According to r2SCAN meta-GGA, Ca2InTaO6 (P21/c) has a ΔEf of -2.98 eV/atom.

According to band alignment (HSE06, as a correction to r2SCAN+rVV10), the (101̄0) surface plane of hexagonal InGaO₃ (P6₃/mmc) has a barrier height min(Φe, Φh) from CdTe at the HSE06 level of 0.17 eV, a HSE06 hole injection barrier from CdTe at the lowest-energy surface of 1.57 eV and a ΔEc relative to CdTe (HSE06, most stable surface) of 0.17 eV.

At the r2SCAN+U level, LaFeTeO6 (P-31c) shows a ρ of 5.67 g/cm^3 and an E_hull (compound itself excluded from the hull) of -24 meV per atom.

According to r2SCAN meta-GGA, HeTa₅₄ (P4̄m2) (non-spin-polarized) has a ΔEf of 0.06 eV/atom.

According to r2SCAN meta-GGA, the (112̄1) surface plane of Ca₃Ni₂In₃ (P6̄2m) (non-spin-polarized) has a γ_surf of 0.72 J/m².

According to r2SCAN meta-GGA, the (1 1 2) surface plane of LaAl₄ (I4/mmm) has a vacuum work function of 3.95 eV.

According to HSE06+D3, ordered Hg₀.₂₅Cd₀.₇₅Se (P4̄3m) has a volume per atom of 27.8 Å³ per atom.

At the HSE06 hybrid DFT level, BaSn₃O₇ (P6̄2c) shows a volume per atom of 14.3 Å³ per atom.

According to DFT (PBEsol), MgHg₂ (I4/mmm) has a compression modulus of 55 GPa.

According to r2SCAN meta-GGA, Sr₃Al₂P₄ (C2/c) has a high-frequency dielectric constant ε∞ (r2SCAN) of 7.27.

According to LDA against the same mixture relaxed again, Cu₂GeTe₃ (copper germanium telluride) (Imm2) (compare: mixture) has a formation energy with respect to competing phases (LDA) of 19 meV per atom.

At the r2SCAN meta-GGA level, BaLaAlO₄ (P2₁2₁2₁) shows a magnetic moment per atom of 0.00 μB per atom.

According to r2SCANh, Ag2SiS3 (P21/c) has a magnetic moment per atom of 0.00 μB per atom.

At the r2SCAN meta-GGA level, PbCu₃S₄ (I4̄2m) shows a shear modulus μ of 25 GPa and an E of 66 GPa.

According to r2SCAN meta-GGA, the (1 3 1) surface plane of Mo₃CoB₃ (Cmcm) (non-spin-polarized) has a γ_surf of 3.32 J/m².

According to DFT (PBEsol), the (1 0 5) surface plane of Nb₃Cu₂ (I4/mmm) has a γ_surf of 2.33 J/m².

At the r2SCAN meta-GGA level, Zr₃BS₃ (P2₁/m) shows a shear modulus μ of 63 GPa and an E of 153 GPa.

According to r2SCAN meta-GGA, the (112) surface of MnNi2 (I41/amd) has a γ_surf of 2.31 J/m².

According to HSE06 hybrid DFT, Ag₂CdGeTe₂Se₂ (C2) has a computed smallest direct band-gap energy Eg,dir of 0.72 eV and a computed Eg^SOC of 0.56 eV.

At the r2SCAN meta-GGA level, the (1 0 2) surface plane of Sr₂AgScO₄ (P4/mmm) shows a γ_surf of 0.85 J/m².

According to r2SCAN+rVV10, SnO (tin(II) oxide) (Pmn2₁) has a ρ of 5.88 g/cm^3, an E_hull (compound itself excluded from the hull) of 130 meV per atom and a cohesive energy per atom of 4.49 eV/atom. In the lab, SnO (P4/nmm) shows a cohesive energy of 837.1 kJ/mol (standard enthalpy of atomisation at 298 K). In the lab, SnO (tetragonal, P4/nmm) shows a density of 6.446 g/cm³ (273 K).

According to r2SCAN meta-GGA, GdAuZn2 (Cmcm) has a ΔEf of -0.56 eV/atom.

According to r2SCAN meta-GGA, BaIrO₅ (P1̄) has a ΔEf of -1.29 eV/atom.

At the r2SCAN+rVV10 level, the (0 1 1) surface plane of C₃H₃O₃N₇ (P1̄) shows a γ_surf of 0.15 J/m².

At the r2SCAN meta-GGA level, the (1 0 1) surface plane of NbReSi (Ima2) shows a γ_surf of 2.26 J/m².

At the PBEsol ΔSCF, scaled to measurement level, yavapaiite-type BaZr(PO₄)₂ shows an estimated energy of the first Ce³⁺ 4f–5d absorption band of 4.27 eV.

At the RPBE level, the (1 1 0) surface plane of Zr₄Ni₂N (Fd3̄m) (slab: large) shows a RPBE ΔE_ads(*O) of -3.226 eV.

According to r2SCAN meta-GGA, SrTa2O6 (Pnma) has a ⟨ħω_LO⟩ of 75 meV.

At the r2SCAN meta-GGA level, CaAsP2 (P-1) shows a ρ of 3.44 g/cm^3, an E_hull (compound itself excluded from the hull) of 39 meV per atom, a cohesive energy per atom of 3.62 eV/atom and an electronic density of states at the Fermi level N(EF) of 0.02 per eV per atom.

At the r2SCAN+U level, K2MoF5 (Pnma) shows a computed Eg of 4.52 eV.

According to optB86b-vdW, Td-tungsten(IV) telluride has a computed Eg of 0.00 eV. In the lab, WTe2 (Pmn21) shows a band gap of 0.07 eV (nanostructure, 1 layer, micro-focus laser ARPES at 30-40 K).

At the r2SCAN meta-GGA level, the (1 0 0) surface plane of AuAl₁₆Ti₇O₄₀ (Fmm2) shows a γ_surf of 1.25 J/m².